When BaMg2Sb2 [P-3m1] is calculated with DFT-LDA, the computed energy gap is 0.78 eV.
When InP (under biaxial strain of +1.5% in the (111) plane, other dimensions fixed) is calculated with DFT (PBEsol), the computed energy gap is 0.34 eV. In experiments on unstrained InP (zinc blende, F-43m), the band gap is 1.34 eV (300 K).
We ran rev-vdW-DF2 on cubic LiZnP [F$\bar{4}$3m] (-0.5% uniaxial deformation along [001]) and found that its computed energy gap is 1.25 eV. Experiment gives unstrained LiZnP (F-43m) a band gap of 2.04 eV (direct).
We ran GW (G0W0@PBEsol) on tetragonal YGaN$_2$ [P$\bar{4}$m2] ((001)-plane biaxial strain: -2%) and found that its computed energy gap is 1.38 eV.
We ran GW (G0W0@PBE) on cubic LiI (-1% uniaxial deformation along [001]) and found that its computed energy gap is 6.00 eV. As measured, unstrained LiI (NaCl structure, Fm-3m) has a band gap of 6.1 eV.
When rock-salt CsF (pressure: 2 GPa) is calculated with HSE06@PBE, the computed energy gap is 7.57 eV. In the lab, CsF (NaCl structure, Fm-3m) at ambient pressure shows a band gap of 9.8 eV.
We ran PBEsol+D3(BJ) on L12 Ag$_3$In ((001)-plane biaxial strain: -1.5%) and found that its computed energy gap is 0.00 eV.
We ran DFT-LDA on tetragonal ScAg$_2$ [I4/mmm] and found that its computed energy gap is 0.00 eV.
When trigonal MgCdSe$_2$ [P3m1] is calculated with DFT (PBE), the computed energy gap is 1.41 eV.
We ran GLLB-SC on AlAs and found that its computed energy gap is 2.51 eV. Experiment gives it a band gap of 2.16 eV (298 K).
When hexagonal BN [P$\bar{6}$m2] (pressure: 1.5 GPa) is calculated with GFN1-xTB (tight binding), the computed energy gap is 3.88 eV. Experimentally, BN (P-6m2) at ambient pressure has an optical gap of 6.04 eV (deep-UV cryogenic micro-photoluminescence of the exciton).
We ran HSE06@PBE on tetragonal GaAl$_3$N$_4$ [P$\bar{4}$m2] (+2% uniaxial deformation along [001]) and found that its computed energy gap is 4.46 eV. As measured, GaAl3N4 (alloy, P63mc) has a band gap of 5.2 eV (film, doped, 295 K, photoluminescence).